Simulation summary

S6 Te2 Zr1 (C2/m) by rVV10 -> energy of formation -0.58 eV/atom
C1 N4 Zr2 (P-3m1) by QSGW -> calculated band gap 3.48 eV
TiAu2Al (Fm-3m) by r2SCAN -> mean Fermi velocity 4.566 10⁵ m/s
Al3BNP3 (Cm) by HSE06 -> calculated smallest direct gap 0.907 eV
HgZn4S3Te2 (Imm2) by PBEsol -> shear modulus (Hill average) 23.68 GPa, Young's modulus (Hill average) 62.98 GPa, Poisson's ratio (Hill average) 0.330, longitudinal speed of sound in a polycrystal 4.039 km/s, transverse speed of sound in a polycrystal 2.034 km/s
Ca-Sr compound CaSr4 (R-3m) by PET-OMAD-S (machine-learned potential) -> elastic constant C44 7.67 GPa, Poisson's ratio (Hill average) 0.228, longitudinal speed of sound in a polycrystal 3.051 km/s, transverse speed of sound in a polycrystal 1.811 km/s, elastic Debye temperature 163.5 K
delafossite PdCoO2 (R-3m), +1% uniaxial strain along [0001] by PBEsol (remark: without LO-TO splitting) -> top optical phonon 669 cm-1; vs experiment: unstrained PdCoO2 (delafossite, R-3m): highest zone-centre phonon 730 cm⁻¹ (single crystal)
InGa6N4Sb3 (Cm) by MACE-MPA-0 (machine-learned potential) -> lowest optical phonon at the zone centre (negative if imaginary) 38.53 cm⁻¹
In5 Sb3 Sn1 Te1 (P1), uniaxial strain ∥ [010]: -3.6% by r2SCAN -> volume 35.2 Å³/atom
Sr2IrPtCN (F222) by PBEsol -> density of states within about 0.4 eV of the Fermi level 0.322 states/eV per atom, shear modulus (Hill average) 49.35 GPa, Young's modulus (Hill average) 128.4 GPa, highest zone-centre vibration of the computed cell 983.5 cm⁻¹, Poisson's ratio (Hill average) 0.301, longitudinal speed of sound in a polycrystal 4.466 km/s
TiNiSi (P4/nmm) by r2SCAN -> volume 13.2 Å³/atom; vs experiment: TiNiSi (Pnma): volume 13.19 Å³/atom (diffraction)
cadmium mercury telluride (Cd5HgTe6) (P31m) by PBEsol -> mean electron mass 0.04 m_e